First-principles data

HSE06@PBE predicts that scheelite-type hafnium(IV) silicate (I4_1/a) has a calculated band gap of 6.9 eV. In experiments on HfSiO4 (amorphous), the band gap is 6.0 eV.
rev-vdW-DF2 predicts that a (100)-oriented SnSi2Ge3 surface (Pmn2_1) (6.2 Å film, hydrogen-capped) has a calculated band gap of 1.4 eV.
r2SCAN meta-GGA predicts that a (010)-oriented ordered Mg0.5Hg0.25Zn0.25O surface (Amm2) (8.0 Å film) (remark: doubtful: the cells may differ in a second way, such as a distortion that only some of them made, so their differences needn't come from the stated change) has a calculated band gap of 0.0 eV.
DFT-LDA predicts that a 2D form of Bi2Te2S (R-3m) (2 layers) has a calculated band gap of 0.5 eV. In the lab, bulk Bi2Te2S (R-3m) shows a band gap of 0.22 eV (polycrystal, from the Seebeck coefficient against temperature).
HSE06@PBE predicts that a (110)-oriented zincblende gallium monophosphide surface (7.8 Å film) has a calculated band gap of 2.0 eV. Experiment gives bulk GaP (zinc blende, F-43m) a band gap of 2.26 eV (indirect).
r2SCAN meta-GGA predicts that a (110)-oriented B2 rhodium aluminide surface (Pm-3m) (8.5 Å film) has a calculated band gap of 0.0 eV.
rev-vdW-DF2 predicts that a 2D form of SnPt2S2Se4 (C2) (1 layer) has a calculated band gap of 1.6 eV.
DFT-LDA predicts that ordered Ta0.5Nb0.5Bi (Imm2) has a calculated band gap of 0.0 eV.